## SrSnSeO6 (space group P312), lattice parameters set to SrSnTeO6 values
LDA results
calculated band gap: 1.75 eV

## GaAl2PBi2 (space group Imm2), lattice parameters set to GaAl2PSb2 values
LDA results
calculated band gap: 0.00 eV

## Al3Co2 (space group P-3m1)
r2SCAN results
calculated band gap: 0.00 eV

## HgMn3STe3 (space group Amm2), on the lattice of HgZn3STe3
r2SCAN results
calculated band gap: 0.00 eV

## Zn2PtO4 (space group Cmmm)
PBEsol results
calculated band gap: 1.14 eV

## WSi3C4 (space group Amm2), -1.5% isotropic strain within the (001) plane
LDA results
calculated band gap: 0.00 eV

## VNi (space group P21/m), +1.6% [010] uniaxial strain
HSE12s results
calculated band gap: 0.00 eV

## BeCu2Br4 (space group I-42m)
HSE06 results
calculated band gap: 3.59 eV

## scheelite-type yttrium vanadate (space group I41/a), -2% [001] uniaxial strain
AM05 results
calculated band gap: 2.80 eV
observed: unstrained YVO4 (I41/amd): band gap = 3.8 eV

## Mg2CdZnSe4 (space group R3m), on the lattice of Mg2CdZnS4
B1WC results
calculated band gap: 2.61 eV

## BaCa2Y (space group P4/mmm)
r2SCAN results
calculated band gap: 0.00 eV

## Lu3CuO6 (space group P-1), +2% [100] uniaxial strain
DD-r2SCANH+SOC results
calculated band gap: 2.29 eV

## Sr2FeO2F2 (space group I4/mmm)
HSE03 results
remark: doubtful
calculated band gap: 1.67 eV

## Sr2LaTaO6 (space group C2/m), lattice parameters set to Ba2LaTaO6 values
r2SCAN results
calculated band gap: 4.06 eV

## Mo2RhAl9 (space group P312)
r2SCAN+SOC results
calculated band gap: 0.00 eV

## In4Se3S (space group R3m), -1% uniaxial strain along [11-20]
r2SCAN+D3(BJ) results
calculated band gap: 0.98 eV

## InGa4AlSb6 (space group P3m1), -4.5% [11-20] uniaxial strain
PBEsol results
calculated band gap: 0.00 eV

## CdPbSn2S3Se (space group Pm)
MN15 results
calculated band gap: 1.55 eV

## TaCu5 (space group P4/mmm)
HSE06 results
calculated band gap: 0.00 eV

## Cu3VO3Te (space group R3m)
PBEsol results
calculated band gap: 1.29 eV

## ScSBr (space group C2/m)
r2SCAN results
calculated band gap: 2.42 eV

## lanthanum orthoniobate (space group Cmc21)
DD-r2SCANH results
calculated band gap: 5.06 eV
observed: LaNbO4 (monoclinic fergusonite, C2/c): band gap = 4.35 eV (powder, UV-vis diffuse reflectance)

## SrAlAgSn2 (space group I-4m2)
WC results
remark: doubtful: it relaxed to a cell whose proportions differ from the given one's by over 8%
calculated band gap: 0.00 eV

## AcLaTl2Se2S2 (space group P2/m)
HSE06 results
calculated band gap: 2.54 eV

## Ba2MgS2Br2 (space group I4/mmm)
HLE17 results
calculated band gap: 3.15 eV

## I2Cl (space group P1)
HSE06+D3(BJ) results
calculated band gap: 2.43 eV

## Ga2AlBAs4 (space group R3m)
HSE06 results
calculated band gap: 0.82 eV

## AgTlGeBr6 (space group P312)
DD-RSH-CAM results
calculated band gap: 2.28 eV

## Ba5In (space group P4/mmm), +1.2% biaxial strain in the (100) plane
TASK results
calculated band gap: 0.00 eV

## HfRuI6 (space group P-31m)
TPSSh results
calculated band gap: 2.09 eV

## Cu2HgGeS3Se (space group Cm)
r2SCAN results
calculated band gap: 0.23 eV

## BaPt4Cd (space group F-43m), +2% biaxial strain in the (001) plane
r2SCAN+SOC results
calculated band gap: 0.00 eV